Computed values

1. orthorhombic PtCuPTe2 [Cmc2_1, No. 36], -1% biaxial strain in the (100) plane: DFT-r2SCAN mean atomic volume 21.4 Å³ per atom
2. monoclinic Pd3Cu7 [C2/m, No. 12], -1.2% uniaxial strain along [001]: DFT-PBEsol mean atomic volume 12.3 Å³ per atom
3. Rh2CoAl3 [Cmmm]: DFT-PBEsol mean atomic volume 12.7 Å³ per atom
4. triclinic ordered Ta0.25Nb0.75P2 [P1, No. 1], +3.6% biaxial strain in the (001) plane: DFT-r2SCAN mean atomic volume 16.8 Å³ per atom
5. SiO2 [P1], +2% uniaxial strain along [100]: non-SCC DFTB (tight binding) mean atomic volume 16.4 Å³ per atom [measured: unstrained SiO2 (P1): volume = 14.74 Å³/atom (diffraction)]
6. SiSn [P-4m2]: optB88-vdW mean atomic volume 28.4 Å³ per atom
7. trigonal ordered Mo0.5W0.5S1.25Te0.75 [P3m1, No. 156]: r2SCAN+D3(BJ) mean atomic volume 20.4 Å³ per atom
8. paramontroseite VO2, -2.4% biaxial strain in the (010) plane: DFT-PBEsol mean atomic volume 10.0 Å³ per atom [measured: unstrained VO2 (Pnma): volume = 11.21 Å³/atom (diffraction)]